- triclinic KLiMn2O5 (space group P1, no. 1): PBEsol atomic volume 12.2 A^3/atom
- monoclinic AlTiTaO6 (space group P2, no. 3): r²SCAN atomic volume 10.2 A^3/atom
- orthorhombic CsAuO2 (space group Cmcm, no. 63): r²SCAN+rVV10 atomic volume 23.5 A^3/atom
- CsAgF3 perovskite: HSE06 atomic volume 18.8 A^3/atom [observed: volume = 17.94 Å³/atom (diffraction)]
- NaCoPO4 (space group P21): PBE atomic volume 14.5 A^3/atom [observed: NaCoPO4 (P21/c): volume = 13.75 Å³/atom (150 K, diffraction)]
- orthorhombic potassium tetrafluoroferrate(III) (KFeF4) (space group Pnma, no. 62): r²SCAN+U+rVV10 atomic volume 14.7 A^3/atom [observed: KFeF4 (Pmn21): volume = 15.11 Å³/atom (diffraction)]
- orthorhombic CaAuIn (space group Pnma, no. 62): PBE atomic volume 24.6 A^3/atom [observed: volume = 23.72 Å³/atom (diffraction)]
- Al6C3N2 (space group R-3m): r²SCAN atomic volume 10.8 A^3/atom [observed: volume = 11.08 Å³/atom (diffraction)]